Simulation summary

Crystal, Space group, Case, measured, Method, Remark, Result
HfNb2TiO8, Cmm2, "(100) surface, 10.1 Å film", -, HSE06, "doubtful: the cells may differ in a second way, such as a distortion that only some of them made, so their differences needn't come from the stated change", calculated bandgap energy 0.00 eV
CrIrTi2, #123, "neutral iridium-on-titanium antisite defect, pure-element reservoirs, 32-atom supercell", -, PBEsol, -, formation enthalpy 0.99 eV
As4Ga3In4Sb3, #160, "tellurium incorporated on the arsenic sublattice (next to 4 Ga), 8.33% Te substitution", -, HSE06, -, calculated occupied-unoccupied gap 0.000 eV
InSe2Y, #160, "(11-20) slab, film thickness 4.0 Å", -, HSE06, -, E_surf 0.42 J m-2
Cl6InRbSn, #149, -, -, PBEsol, -, Voigt–Reuss–Hill shear modulus 3.67 GPa; E_Hill 10.08 GPa; c11 24.95 GPa; c12 19.58 GPa; c13 9.61 GPa
δ-CuTi, -, -, -, PET-OMat-S (machine-learned potential), doubtful: it relaxed to a cell whose proportions differ from the given one's by over 8%, c11 116.4 GPa; c12 120.4 GPa; c13 109.6 GPa; c33 164.5 GPa; c44 68.11 GPa
Al4AsPSb2, #38, "selenium incorporated on the phosphorus sublattice, on 1 of 4 sublattice sites", -, PBEsol, doubtful, substitutional energy 0.28 eV
C2Hf4MoN4Nb, #1, -, -, HSE06, -, calculated bandgap energy 0.00 eV
Al3Co2Hf3Rh, -, "film with its surfaces parallel to the (10-10) planes, film thickness ~12 Å, plane indexed on the ordered lattice, Ti replacing the outermost Hf atoms", -, OFR2, -, electron work function 3.98 eV
C2SSc4Se, #187, "(11-20) slab, film thickness 8.6 Å", -, HISS+SOC, -, calculated bandgap energy 1.23 eV
Cd2Hg3S2Te3, #160, "(11-20) slab, film thickness 8.8 Å", -, HSE06, doubtful: it includes the strain energy of another functional's geometry, E_surf 0.12 J m-2
Ga2In4Sr3, #12, "(010) slab, film thickness 4.9 Å", -, MACE-MPA-0 (machine-learned potential), -, E_surf 0.59 J m-2
ScInAl2N4, C2/m, -, -, r2SCAN+rVV10, -, conduction-band effective mass 0.60 m0
Ni4O8Zn, #166, "copper incorporated on the nickel sublattice (site 1 of 2), on 1 of 8 sublattice sites", -, r2SCAN+rVV10, not the ground state; doubtful, mean density of states in a window of roughly ±0.4 eV centred on E_F 0.387 states/eV per atom; DOS spin polarization near E_F 33.61 %; net spin magnetization integrated over the cell 0.868 μB; maximum atom-resolved spin moment 1.641 μB
Ag2ScZn, #99, "(110) slab, film thickness 4.7 Å", -, LDA, -, mean density of states in a window of roughly ±0.2 eV centred on E_F 0.848 states/eV per atom
La2LuO6Y, #14, "neutral yttrium-on-lutetium antisite defect, pure-element reservoirs, 40-atom supercell", -, PBEsol, -, formation enthalpy 0.04 eV
AuCaScTe3, #11, "(001) slab, film thickness 9.6 Å", -, HSE06, -, EA 3.98 eV
Cs3Pd2RbSe4, #8, -, -, HSE06, -, bulk modulus K 27 GPa
Ga4O8Si, #12, "(001) slab, film thickness 15.1 Å", -, HISS, -, EA 4.57 eV
GePdPt, #129, -, -, PBEsol, -, mean density of states in a window of roughly ±0.2 eV centred on E_F 0.149 states/eV per atom
HfZr2S6, P-3m1, "(11-20) surface, 9.4 Å film", -, HSE06, "doubtful: the cells may differ in a second way, such as a distortion that only some of them made, so their differences needn't come from the stated change", calculated bandgap energy 1.00 eV
K2O7SrTa2, #139, "neutral oxygen vacancy (site 1 of 3), supercell size: 24 atoms", "K2O7SrTa2 (I4/mmm): optical gap = 3.8 eV (roughly, at an unstated temperature, by diffuse reflectance, on a powder)", M06-SX, -, calculated largest E_g near the Fermi energy 3.546 eV; calculated occupied-unoccupied gap 0.000 eV
CuOSSc, #129, -, -, HSE06, -, calculated bandgap energy 2.64 eV
Ag2Al, C2/m, "(100) surface, 9.9 Å film", -, PBEsol, -, E_surf 1.17 J m-2